First-principles data

MACE-MPA-0 (machine-learned potential) run on PbSrTi2O6 (space group P4/mmm), at 5 GPa finished: volume = 12.1 Å³ per atom
GFN1-xTB (tight binding) run on W2Mo2Se7Te (space group Pm), -1.5% biaxial strain in the (100) plane (remark: doubtful: it relaxed to a cell whose proportions differ from the given one's by over 8%) finished: volume = 18.7 Å³ per atom
revPBE+D3 run on magnesium cadmium zinc selenide Mg6CdZnSe8 (space group No. 65) finished: volume = 21.1 Å³ per atom
PBE+D3(BJ) run on ZrF4 (space group Ccce) finished: volume = 12.5 Å³ per atom; vs lab value: ZrF4 (P42/m): volume 12.04 Å³/atom (293 K, diffraction)
DFT (PBE) run on intermetallic CoNi7Al8 (space group No. 47), ε_biax = -1% in the (001) plane finished: volume = 12.0 Å³ per atom
DFT (PBEsol) run on BiAlO3 (space group Imma) finished: volume = 10.7 Å³ per atom
r2SCAN+D3(BJ) run on simple cubic antimony finished: volume = 28.8 Å³ per atom; vs lab value: volume 31.55 Å³/atom (diffraction)
DFT (r2SCAN) run on cubic rubidium germanium iodide, at p = 1 GPa finished: volume = 39.9 Å³ per atom; vs lab value: RbGeI3 (Pm-3m) at ambient pressure: volume 43.07 Å³/atom (diffraction)